First-principles data

crystal	space group	theory	result	observed
orthorhombic Cu₂ZrGe	Cmcm	r2SCAN	intensity reflection coefficient at 450 nm 49 %; intensity reflection coefficient at 550 nm 53 %; intensity reflection coefficient at 633 nm 53 %; intensity reflection coefficient at 650 nm 54 %	-
NaPaCl14	P1	r2SCAN+rVV10	mean Bader charge on sodium atoms 0.90 e; mean Bader charge on protactinium atoms 2.67 e; mean Bader charge on chlorine atoms -0.26 e	-
Sr2ZnMoO6	P21/c	r2SCAN	bulk modulus 149 GPa	-
monoclinic MgGa₂F₆	C2/c	r2SCAN	mean atomic volume 14.8 Å3/atom	-
tetragonal Ba₂PdPt₄In₃	P4̄m2	r2SCAN	intensity reflection coefficient at 450 nm 50 %; intensity reflection coefficient at 550 nm 47 %; intensity reflection coefficient at 633 nm 54 %; intensity reflection coefficient at 650 nm 55 %	-
monoclinic CrNi₂Pt₈	C2/m	r2SCAN	avg. Bader vol. (Cr) 9.4 Å3; avg. Bader vol. (Ni) 10.0 Å3; avg. Bader vol. (Pt) 16.2 Å3	-
monoclinic Cs₂Pd(NO₃)₄	P2₁/c	r2SCAN	occupation n_5p per Cs atom 6.0; occupied Cs 5p band center relative to the valence band maximum -6.57 eV; occupation n_4d per Pd atom 8.6; occupied Pd 4d band center relative to the valence band maximum -1.50 eV; occupation n_2p per N atom 1.8; occupied N 2p band center relative to the valence band maximum -8.56 eV	-
trigonal Nb₆C₅	P3₁12	r2SCAN	mean atomic volume 12.2 Å3/atom	Nb6C5 (C2/m): volume = 12.00 Å³/atom (diffraction)